Computed values

Compound	Space group	System	Functional	Remark	Result	measured
ordered Mg<sub>0.125</sub>Zn<sub>0.875</sub>Se<sub>0.25</sub>Te<sub>0.75</sub>	Cm, #8	substitutional indium impurity at the zinc site (site 6 of 7), site fraction 1/14	HSE06 hybrid DFT	-	calculated width of the largest electronic gap close to E<sub>F</sub> 1.432 eV; calculated energy separation between the highest filled and lowest empty states 0.000 eV	-
Föppl-structure LiO	-	substitutional sodium impurity at the lithium site (site 1 of 2), site fraction 1/36	B3PW91	-	calculated width of the largest electronic gap close to E<sub>F</sub> 4.607 eV; calculated energy separation between the highest filled and lowest empty states 4.607 eV	undoped LiO (P63/mmc): optical gap 3.0 eV (powder, 295 K, UV/Vis diffuse reflectance)
ordered Cd<sub>0.2</sub>Hg<sub>0.2</sub>Zn<sub>0.6</sub>Te	R3m, #160	substitutional bromine impurity at the tellurium site (site 1 of 5), site fraction 1/20	HSE06 hybrid DFT	-	calculated width of the largest electronic gap close to E<sub>F</sub> 0.905 eV; calculated energy separation between the highest filled and lowest empty states 0.000 eV	-
SrRu2O6	P-31m	Cl substituting for O, 1 in 18	HSE06 hybrid DFT	doubtful	calculated width of the largest electronic gap close to E<sub>F</sub> 1.041 eV; calculated energy separation between the highest filled and lowest empty states 1.041 eV	undoped SrRu2O6 (P-31m): band gap 0.4 eV (single crystal, 10 K, Ru L3 RIXS)
ordered Mg<sub>0.5</sub>Cd<sub>0.5</sub>I<sub>2</sub>	R-3m, #166	substitutional indium impurity at the cadmium site, site fraction 1/4	r2SCAN+rVV10	doubtful: the moment doesn't fit the electron count, so bands are partly filled on this k-mesh	calculated width of the largest electronic gap close to E<sub>F</sub> 1.224 eV; calculated energy separation between the highest filled and lowest empty states 0.000 eV	-
Ca<sub>4</sub>AsBiO	I4mm, #107	substitutional nitrogen impurity at the oxygen site, site fraction 1/5	HSE06 hybrid DFT	-	calculated width of the largest electronic gap close to E<sub>F</sub> 1.667 eV; calculated energy separation between the highest filled and lowest empty states 0.000 eV	-
AuAgS<sub>4</sub>	P2/c, #13	-	HSE06 hybrid DFT	-	calculated width of the largest electronic gap close to E<sub>F</sub> 1.043 eV; calculated energy separation between the highest filled and lowest empty states 1.043 eV	-
open-framework Si (Si24)	-	-	EV93	-	calculated width of the largest electronic gap close to E<sub>F</sub> 0.732 eV; calculated energy separation between the highest filled and lowest empty states 0.732 eV	band gap 1.29 eV (powder, optical absorption edge)
keatite (SiO2)	P43212	Pd substituting for Si (site 1 of 2), 1 in 12	PBEsol+SOC	-	calculated width of the largest electronic gap close to E<sub>F</sub> 2.503 eV; calculated energy separation between the highest filled and lowest empty states 0.229 eV	undoped SiO2 (quartz, P3121): band gap 9.0 eV (approximate)
Mg<sub>2</sub>Pb<sub>2</sub>SnS<sub>5</sub>	R3m, #160	substitutional phosphorus impurity at the sulfur site (site 1 of 5), site fraction 1/15	HSE06 hybrid DFT	-	calculated width of the largest electronic gap close to E<sub>F</sub> 0.593 eV; calculated energy separation between the highest filled and lowest empty states 0.000 eV	-
Li2PdTeO6	R3	-	M06-SX	-	calculated width of the largest electronic gap close to E<sub>F</sub> 4.304 eV; calculated energy separation between the highest filled and lowest empty states 4.304 eV	-
ZnSiO3	Ibam	Pt substituting for Zn, 1 in 8	CAM-B3LYP+SOC	-	calculated width of the largest electronic gap close to E<sub>F</sub> 7.012 eV; calculated energy separation between the highest filled and lowest empty states 7.012 eV	-
hexagonal CdSe	-	-	HSE06 hybrid DFT	-	calculated width of the largest electronic gap close to E<sub>F</sub> 1.580 eV; calculated energy separation between the highest filled and lowest empty states 1.580 eV	band gap 1.74 eV (300 K)
Hf3SiO8	P-43m	Sb substituting for Si, 1 in 4	r2SCAN+D3(BJ)	-	calculated width of the largest electronic gap close to E<sub>F</sub> 3.022 eV; calculated energy separation between the highest filled and lowest empty states 0.561 eV	-
Na<sub>4</sub>BeAlSi<sub>4</sub>O<sub>12</sub>Cl	I-4, #82	-	r2SCAN+D3(BJ)	-	calculated width of the largest electronic gap close to E<sub>F</sub> 5.397 eV; calculated energy separation between the highest filled and lowest empty states 5.397 eV	-
chalcopyrite-type ZnGeP<sub>2</sub>	-	substitutional niobium impurity at the germanium site, site fraction 1/8	HSE06 hybrid DFT	doubtful	calculated width of the largest electronic gap close to E<sub>F</sub> 0.871 eV	undoped ZnGeP2 (chalcopyrite, I-42d): band gap 2.2 eV (0 K, direct)
Si<sub>11</sub>C	Pmm2, #25	-	HSE06 hybrid DFT	-	calculated width of the largest electronic gap close to E<sub>F</sub> 0.279 eV; calculated energy separation between the highest filled and lowest empty states 0.279 eV	-
Li<sub>2</sub>MgGeS<sub>4</sub>	I-4, #82	-	r2SCANh	-	calculated width of the largest electronic gap close to E<sub>F</sub> 4.069 eV; calculated energy separation between the highest filled and lowest empty states 4.069 eV	-
Hf<sub>3</sub>Sn<sub>2</sub>S<sub>3</sub>Se<sub>7</sub>	P3m1, #156	substitutional arsenic impurity at the sulfur site (site 2 of 3), site fraction 1/9	HSE06+D3(BJ)	doubtful	calculated width of the largest electronic gap close to E<sub>F</sub> 0.877 eV	-
ordered ZnS<sub>0.5</sub>Se<sub>0.5</sub>	Pm, #6	substitutional chlorine impurity at the sulfur site (site 1 of 3), site fraction 1/6	HSE06 hybrid DFT	-	calculated width of the largest electronic gap close to E<sub>F</sub> 2.337 eV; calculated energy separation between the highest filled and lowest empty states 0.000 eV	-
chalcopyrite CuInS<sub>2</sub>	I-42d, #122	substitutional gallium impurity at the indium site, 10% Ga-doped	HSE06 hybrid DFT	-	calculated width of the largest electronic gap close to E<sub>F</sub> 1.360 eV; calculated energy separation between the highest filled and lowest empty states 1.360 eV	undoped CuInS2 (chalcopyrite, I-42d): band gap 1.43 eV
chalcopyrite AgInS<sub>2</sub>	-	substitutional bismuth impurity at the sulfur site, site fraction 1/16	r2SCAN meta-GGA	-	calculated width of the largest electronic gap close to E<sub>F</sub> 0.502 eV; calculated energy separation between the highest filled and lowest empty states 0.502 eV	undoped AgInS2 (chalcopyrite, I-42d): band gap 1.9 eV
laitakarite (Bi4Se3)	R-3m	Cr substituting for Bi (6-fold site), 1 in 16	SCAN0	-	calculated width of the largest electronic gap close to E<sub>F</sub> 0.508 eV; calculated energy separation between the highest filled and lowest empty states 0.508 eV; maximum site-projected spin moment 3.364 μB	-
SnSi<sub>2</sub>N<sub>4</sub>	Cc, #9	-	PBEsol+SOC	-	calculated width of the largest electronic gap close to E<sub>F</sub> 2.143 eV; calculated energy separation between the highest filled and lowest empty states 2.143 eV	-
rhombohedral BiAlO<sub>3</sub>	R3c, #161	substitutional antimony impurity at the bismuth site, site fraction 1/8	r2SCAN meta-GGA	-	calculated width of the largest electronic gap close to E<sub>F</sub> 3.240 eV; calculated energy separation between the highest filled and lowest empty states 3.240 eV	-
LiNbO3-type MgTiO3	R3c	Mo substituting for Ti, 1 in 8	mBJ	-	calculated width of the largest electronic gap close to E<sub>F</sub> 2.383 eV; calculated energy separation between the highest filled and lowest empty states 1.286 eV	undoped MgTiO3 (R-3): band gap 3.7 eV (298 K)
rock-salt SnSe	-	substitutional cobalt impurity at the tin site, 3.7% Co-doped	HSE12	doubtful	calculated width of the largest electronic gap close to E<sub>F</sub> 0.827 eV; calculated energy separation between the highest filled and lowest empty states 0.827 eV; cell spin magnetic moment 3 μB	undoped SnSe (Pnma): band gap 0.9 eV (approximate)
ScAgTl<sub>2</sub>F<sub>6</sub>	I4/m, #87	-	B3LYP	-	calculated width of the largest electronic gap close to E<sub>F</sub> 4.840 eV; calculated energy separation between the highest filled and lowest empty states 4.840 eV	-
wolframite-type MgWO<sub>4</sub>	P2/c, #13	substitutional manganese impurity at the tungsten site, site fraction 1/4	DFT (PBEsol)	doubtful	calculated width of the largest electronic gap close to E<sub>F</sub> 1.080 eV	undoped MgWO4 (wolframite, monoclinic, P2/c): band gap 4.06 eV
Ga<sub>7</sub>NP<sub>2</sub>As<sub>4</sub>	P1, #1	substitutional tin impurity at the arsenic site (site 4 of 4), site fraction 1/8	r2SCAN meta-GGA	doubtful: the cells may differ in a second way, such as a distortion that only some of them made, so their differences needn't come from the stated change	calculated width of the largest electronic gap close to E<sub>F</sub> 0.331 eV	-
BeCd3O4	Pmn21	In substituting for Cd (site 2 of 2), 1 in 12	r2SCAN+D3(BJ)-ATM	-	calculated width of the largest electronic gap close to E<sub>F</sub> 0.757 eV; calculated energy separation between the highest filled and lowest empty states 0.000 eV	-
thortveitite-type In2Ge2O7	C2/m	Li substituting for Ge, 1 in 6	HSE06 hybrid DFT	-	calculated width of the largest electronic gap close to E<sub>F</sub> 1.390 eV; calculated energy separation between the highest filled and lowest empty states 1.390 eV; cell spin magnetic moment 3 μB; maximum site-projected spin moment 0.854 μB	undoped In2Ge2O7 (C2/m): band gap 4.43 eV